We ran vdW-DF-cx on wakefieldite (YVO₄) (remark: without LO-TO splitting) and found that its maximum zone-center phonon frequency (no LO-TO splitting) is 898 cm⁻¹. In experiments on it, the highest zone-centre phonon is 891 cm⁻¹ (powder, FT-Raman).